Calculated properties

formula; space group; system; functional; remark; result; measured
wurtzite InP(10-10) slab; -; 14.3 Å thick layer; PBE+D3; -; surface energy 0.7 J/m²; InP (F-43m): surface energy 0.86 J/m² ((110) face, fracture surface energy)
ilmenite NaSbO3(11-20) slab; -; 8.0 Å thick layer; DFT-LDA; doubtful: it includes the strain energy of another functional's geometry; surface energy 1.4 J/m²; -
WMo(0 1 0) slab; Cmmm; 18.0 Å thick layer; PW91; -; density of states within about 0.2 eV of the Fermi level 0.672 states/eV per atom; -
BaCaRu2O6; Fm-3m; -; RPBE; -; "density of states within about 0.4 eV of the Fermi level 0.550 states/eV per atom; spin polarisation near the Fermi level -2.60 %; largest spin moment on one atom 1.102 μB"; -
AlNb2(11-20) slab; P63/mmc; 7.0 Å thick layer; SevenNet-0 (machine-learned potential); -; surface energy 2.1 J/m²; -
AlGa7P7Sb; Cm; -; SevenNet-0 (machine-learned potential); -; "shear modulus (Hill average) 29.27 GPa; Young's modulus (Hill average) 77.13 GPa; highest zone-centre vibration of the computed cell 396.3 cm⁻¹; energy of mixing from Ga8P7Sb and Al8P7Sb in the Cm structure 2.440 meV/atom; Poisson's ratio (Hill average) 0.318; Vickers hardness (empirical estimate) 4.419 GPa"; -
alpha-ZrSi; Pnma; neutral C interstitial, 32-atom cell; GGA-PBE; -; largest shift of a host atom 0.200 Å; -
L12 Pt3Mn; Pm-3m; (111) surface, 9.1 Å film; WC; -; "spin polarisation near the Fermi level 0.35 %; largest spin moment on one atom 4.017 μB"; -
In3PAsSb(0 1 0) slab; Cm; 4.4 Å thick layer; MACE-MPA-0 (machine-learned potential); -; surface energy 0.4 J/m²; -
CrFe4B2Si; I4/mcm; -; TPSS; -; "density of states within about 0.4 eV of the Fermi level 0.819 states/eV per atom; spin polarisation near the Fermi level -17.18 %; largest spin moment on one atom 1.479 μB"; -
GaSb(1 1 0) slab; -; 6.5 Å thick layer; LAK; -; electron affinity 4.5 eV; electron affinity 4.06 eV (single crystal, (110) face, photoelectric threshold minus gap)
Sn2SeS3; R-3m; -; PET-MAD-S 1.6 (machine-learned potential); -; elastic Debye temperature 271.8 K; -
ZnO; -; -; PBE0@PBE; -; computed band gap 3.2 eV; band gap 3.4 eV (298 K)
NiFe(10-10) slab; R-3m; 3.6 Å thick layer; GGA-PBE; -; "density of states within about 0.2 eV of the Fermi level 1.212 states/eV per atom; spin polarisation near the Fermi level -71.29 %; largest spin moment on one atom 2.904 μB"; -
Zn2Ti3O8(0001) slab; R-3m; 14.1 Å thick layer; DFT-LDA; doubtful: it includes the strain energy of another functional's geometry; surface energy 0.4 J/m²; -
FeSbO4; I41md; (110) surface, 4.7 Å film; GGA-PBE; -; surface energy 0.9 J/m²; -
BiSbSe2Te; R3m; 2D slab, layer count 2; GGA-PBE; -; computed smallest direct gap 0.579 eV; bulk BiSbSe2Te (alloy, R-3m): band gap 0.16 eV (300 K, onset of infrared transmittance)
β-GaS; P63/mmc; -; r2SCAN+D3(BJ); -; hole mass (harmonic mean over directions) 0.421 m_e; -
Hf3S3Te2Se; C2/m; -; PBE+D3(BJ); -; formation energy -1.3 eV per atom; -
HfRe2S3Se3; -; sheet; HSE; -; computed band gap 0.9 eV; -
Cu3Mg2CdP4; P-42m; -; DFT-LDA; doubtful: it includes the strain energy of another functional's geometry; formation energy 0.0 eV per atom; -
Al7GaP4As4; Pmm2; neutral As_{P} defect (next to 4 Al), 32-atom host supercell, chemical potentials taken from the elemental phases; DFT-LDA; doubtful: it includes the strain energy of another functional's geometry; formation energy 0.1 eV; -
Ti2AlC MAX phase; P63/mmc; neutral Al-on-Ti antisite, 32-atom cell; GGA-PBE; -; "mean outward shift of the defect site's first shell of neighbours 0.026 Å; largest shift of a host atom 0.026 Å"; -
In4AlP3Sb2; Cm; Te_{Sb} defect (next to 3 Al and 1 In), 1 in every 6 substituted; PET-OMAD-S (machine-learned potential); -; substitution energy -0.4 eV; -
Li2PbGeS4(1 0 0) slab; I-42m; 16.2 Å thick layer; r²SCAN; -; "mean distance to the nearest neighbour 2.372 Å; distance between the film's outermost nuclei 15.81 Å; shortest distance between two atoms 2.189 Å"; -
Ag3Pt; Pm-3m; -; revPBE; -; computed band gap 0.0 eV; -
TaSi3C4; P3m1; Sc_{Ta} defect, 1 in every 4 substituted; GGA-PBE; -; density of states within about 0.4 eV of the Fermi level 0.179 states/eV per atom; -
YGaScInN4; Pmm2; -; GGA-PBE; doubtful; hole mass (harmonic mean over directions) 0.576 m_e; -
MgFeO2(11-20) slab; R-3m; 5.9 Å thick layer; GGA-PBEsol; -; computed band gap 0.0 eV; -
W2Mo2S5Se3; Pm; -; PBE+D3(BJ); -; formation energy -0.8 eV per atom; -
Cu2InGaO4(11-20) slab; P-3m1; 6.3 Å thick layer; MACE-MPA-0 (machine-learned potential); -; surface energy 0.6 J/m²; -
Ca3Zr3Sn2C2; P-4m2; neutral Sn_{Zr} defect (site 2 of 2), 30-atom host supercell, chemical potentials taken from the elemental phases; GGA-PBE; doubtful: it includes the strain energy of another functional's geometry; formation energy 2.1 eV; -